Computed values

Formula; Symmetry; System; Theory; Remark; Result; measured
AlB2-type VB₂; -; uniaxial [0001] strain of +1.5%; r2SCAN; without LO-TO splitting; highest optical phonon frequency at Γ 944 cm-1; -
Zn₂HfO₄; Imma; -; r2SCAN; -; lowest optical-branch frequency at the BZ center (negative for an imaginary mode) 47.41 cm-1; -
rock-salt RbCl; Fm-3m; -; r2SCAN; -; "Voigt–Reuss–Hill shear modulus 8.35 GPa; modulus of elasticity (Hill average) 21.50 GPa; C11 40.70 GPa; C12 4.97 GPa; C44 4.74 GPa; Poisson's ratio (Hill) 0.288"; shear modulus 7.63 GPa (rock salt, 295 K, Hill average from single-crystal stiffnesses, ultrasonic pulse), Young's modulus 21 GPa (cubic, polycrystal, 293 K), C11 36.1 GPa (single crystal, 300 K), C12 6.1 GPa (rock salt, single crystal), C44 4.68 GPa, Poisson's ratio 0.268 (298.15 K)
LuGaB₂O₆; R-3; -; OFR2; -; direction-averaged hole mass mh (harmonic mean) 1.798 m₀; -
wurtzite CdSe; P6₃mc; (10-10) biaxial strain, ε = -1%; Stillinger-Weber (force field); -; atomic volume 27.3 Å^3/atom; unstrained CdSe (P63mc): volume 28.05 Å³/atom (diffraction)
RbLi₂SeCl; I4mm; constrained to the CsLi₂SeCl lattice; HSE06; -; "average nearest-neighbour interatomic distance 2.726 angstrom; ⟨dNN⟩ (Rb site, 20-fold coordination) 4.016 angstrom"; -
Ca3W2N6; I4/mmm; -1.2% biaxial strain in the (001) plane; PBEsol; without LO-TO splitting; highest optical phonon frequency at Γ 913 cm-1; -
Pb2ZnSSe2; P3m1; -; r2SCAN; -; electron effective mass m* 0.84 m₀; -
CaAlAsO; P63mc; -; PBEsol; -; "C13 41.27 GPa; C33 108.5 GPa; C44 41.39 GPa; Poisson's ratio (Hill) 0.252; polycrystalline longitudinal elastic wave velocity vl 6.010 km s⁻¹; transverse wave speed cT in a polycrystalline solid 3.463 km s⁻¹"; -
Pb3Ge2Sn; P3m1; -; PBEsol; -; formation energy 0.29 eV per atom; -
CaAuF5; P-1; +0.5% biaxial strain in the (001) plane; PBEsol; -; static εr 5.8; -
Au₂PdZn; P4/mmm; -; r2SCAN; -; lowest optical-branch frequency at the BZ center (negative for an imaginary mode) 71.91 cm-1; -
Rb₅AgO₂Te; P4/mmm; -; r2SCAN; -; "crystal density 3.756 g cm⁻³; average nearest-neighbour interatomic distance 2.663 angstrom; cell parameter a 5.657 angstrom; lattice parameter c 9.600 angstrom; average distance from Rb to its 2 nearest neighbors 2.832 angstrom"; -
K₂OsO₂Br₂Cl₂; Fmmm; -; PBEsol; doubtful; electron effective mass m* 5.20 m₀; -
Ti₇Ge; Pm-3; constrained to the V₇Ge lattice; HSE06; without LO-TO splitting; highest optical phonon frequency at Γ 333 cm-1; -
MgGe₂; R-3m; -; r2SCAN; -; density of states N(E) averaged over approximately EF ± 0.4 eV 0.229 states/eV per atom; -
Hg₂InAlI₄; P1; (001) biaxial strain, ε = +2.25%; N12-SX; -; calculated band gap 2.09 eV; -
Y2PtPdP2; P-6m2; -; PBEsol; -; "crystal density 8.135 g cm⁻³; average nearest-neighbour interatomic distance 2.585 angstrom; cell parameter a 4.091 angstrom; lattice parameter c 7.623 angstrom; ⟨dNN⟩ (Y site, 12-fold coordination) 3.035 angstrom"; -
Ag₂Bi₂O₂SSe; P4mm; -; r2SCAN+rVV10; -; electron effective mass m* 0.23 m₀; -
Ba₂Ag₂Cd₂S₅; C2/m; -; r2SCAN+D4; -; direction-averaged hole mass mh (harmonic mean) 0.527 m₀; -
TaNbSi; Fmmm; -; HISS+SOC; -; lowest optical-branch frequency at the BZ center (negative for an imaginary mode) 127.4 cm-1; -
ordered Sn₀.₅Ge₀.₅O₂; I-4m2; (001) biaxial strain, ε = -1.6%; optB86b-vdW; -; "E(ε) − E(0) 5.097 meV per atom; ⟨σ∥⟩ (tension positive) -3.961 GPa"; -
AgSbSn2; P4/mmm; -; PBEsol; doubtful: differences from other cells or methods may come from unequal k-meshes, smearings or other settings; lowest optical-branch frequency at the BZ center (negative for an imaginary mode) 14.41 cm-1; -
MoZn₄; Im-3m; -; MACE-MPA-0 (machine-learned potential); -; formation energy 0.53 eV per atom; -
Zr₃NiO; Cmcm; (001) biaxial strain, ε = +2%; HSE06; -; "density of states N(E) averaged over approximately EF ± 0.2 eV 0.480 states/eV per atom; E(ε) − E(0) 12.46 meV per atom; ⟨σ∥⟩ (tension positive) 6.106 GPa"; -
Ga₅Al₃Sb₂As₆; Amm2; -; PBEsol; doubtful; direction-averaged hole mass mh (harmonic mean) 0.107 m₀; -
Pb₂Sn₂SeSTe₂; Pm; -; vdW-DF-cx; -; atomic volume 29.2 Å^3/atom; -
Sc₂AsSe; P6₃/mmc; -; SCAN; doubtful: it includes the strain energy of another functional's geometry; formation energy -1.73 eV per atom; -
BaSrSi4; F-43m; -; PBEsol; -; lowest optical-branch frequency at the BZ center (negative for an imaginary mode) 104.3 cm-1; -
RhPt; Pmmn; -; OFR2; -; atomic volume 14.3 Å^3/atom; -
Ti₂MoAlN₂; Imm2; pressure: 12 GPa; PET-MAD-S 1.6 (machine-learned potential); without LO-TO splitting; highest optical phonon frequency at Γ 728 cm-1; -
ZrPt₂Se₆; P-3m1; pressure: 8 GPa; HSE06+D3(BJ); -; atomic volume 18.8 Å^3/atom; -